| formula | space group | case | lab value | theory | remark | result |
|---|---|---|---|---|---|---|
| HfVTi₂N₄ | No. 47 | - | - | DFT (r2SCAN) | - | formation energy -1.72 eV per atom |
| TiMo₂Ru | No. 71 | - | - | AM05 | - | formation energy -0.21 eV per atom |
| Ta₅Rh | No. 123 | (001)-plane biaxial strain: +2% | - | DFT (PBEsol) | - | lowest optical phonon at the zone centre (negative if imaginary) 67.89 cm⁻¹ |
| Hf₂S₂SeTe | No. 156 | - | - | r²SCAN+rVV10+SOC | - | density of states within about 0.2 eV of the Fermi level 0.204 states/eV per atom |
| RbNaMgO₂ | No. 15 | under an applied pressure of 15 GPa | - | HSE12 | - | computed smallest direct gap 5.871 eV |
| Ba2ZnSi | R3m | on the lattice of Ba2AuSi | - | DFT (PBEsol) | - | density of states within about 0.2 eV of the Fermi level 0.843 states/eV per atom; mean Fermi velocity 2.416 10⁵ m/s; Drude plasma energy (mean over directions) 2.093 eV; Drude plasma energy (in the basal plane) 2.171 eV; Drude plasma energy (along c) 1.930 eV; resistivity times mean free path, ρλ (mean over directions) 33.15 10⁻¹⁶ Ω m² |
| 1T-HfSe2 | P-3m1 | - | smallest direct gap 2.02 eV (1T, reflectivity) | DFT (PBEsol) | - | computed smallest direct gap 1.448 eV |
| beta-cristobalite SiO₂ | No. 122 | uniaxial strain ε = +1% along [100] | unstrained SiO2 (P42/mnm): optical gap 8.75 eV (single crystal, 290 K, optical absorption threshold) | DFT (PBEsol) | - | computed smallest direct gap 5.746 eV |
| N | C2/c | at 2 GPa | N2 (face-centred cubic, Pa-3) at ambient pressure: density 1.026 g/cm³ (single crystal) | rVV10 | - | lattice constant a 5.736 Å; lattice constant c 6.523 Å; density 1.473 g/cm³; mean distance to the nearest neighbour 1.103 Å; shortest distance from N to its first shell of neighbours 1.103 Å; longest distance from N to its first shell of neighbours 1.103 Å |
| Cd₃IrAu₂ | No. 123 | - | - | BEEF-vdW | - | density of states within about 0.2 eV of the Fermi level 0.445 states/eV per atom |
| MgCd₄S₅ | No. 160 | (11-20)-plane biaxial strain: -2.4% | - | hybrid DFT (HSE06) | - | computed smallest direct gap 2.342 eV; energy relative to the unstrained cell 8.204 meV/atom; mean in-plane stress, positive in tension -2.175 GPa |
| FeNi3Al4 | P4/mmm | +1.2% biaxial strain in the (100) plane | - | DFT (PBEsol) | - | density of states within about 0.2 eV of the Fermi level 0.592 states/eV per atom; energy relative to the unstrained cell 2.786 meV/atom; mean in-plane stress, positive in tension 3.088 GPa |
| Pb₃Ge₅ | No. 38 | (010)-plane biaxial strain: +1.5% | - | PET-OMat-S (machine-learned potential) | doubtful: it relaxed to a cell whose proportions differ from the given one's by over 8% | volume 31.1 Å³ per atom |
| Ba₂ScFeO₆ | No. 225 | - | - | DFT (r2SCAN) | not the ground state | volume 12.8 Å³ per atom |
| AgCuGa₂O₄ | No. 187 | - | - | DFT (LDA) | - | volume 11.1 Å³ per atom |
| InGa₅BAs₇ | No. 160 | - | - | GFN1-xTB (tight binding) | - | elastic constant C44 25.72 GPa; Poisson's ratio (Hill average) 0.324; Vickers hardness (empirical estimate) 3.940 GPa; longitudinal speed of sound in a polycrystal 4.369 km/s; transverse speed of sound in a polycrystal 2.229 km/s; elastic Debye temperature 263.1 K |
| Ni₇Ge | No. 225 | (001) biaxial strain, ε∥ = +3.6%, ε⊥ = 0 | - | DFT (r2SCAN) | without LO-TO splitting | highest zone-center phonon frequency 267 cm⁻¹ |
| Sr2Ge4Te5S | C2/m | - | - | DFT (PBEsol) | - | computed band gap 0.78 eV |
| CoRhSi₄ | No. 97 | - | - | WC | doubtful: it includes the strain energy of another functional's geometry | energy of mixing from CoSi2 and RhSi2 in the I4/mcm structure 39.79 meV/atom |
| YLuNb₂O₈ | No. 82 | - | - | DFT (PBEsol) | - | volume 11.9 Å³ per atom |
| Ba2AgCu | R3m | -1% biaxial strain in the (11-20) plane | - | DFT (PBEsol) | without LO-TO splitting | highest zone-center phonon frequency 156 cm⁻¹ |
| Zn2Sn2AsBi2Sb | P1 | - | - | SevenNet-l3i5 (machine-learned potential) | - | volume 32.5 Å³ per atom |
| LiAg₃TiSe₂S₂ | No. 35 | - | - | DFT (r2SCAN) | - | volume 24.3 Å³ per atom |
| AgCuAl₄ | No. 123 | lattice fixed to that of AgCuGa₄ | - | rMGGAC | - | density of states within about 0.2 eV of the Fermi level 0.239 states/eV per atom |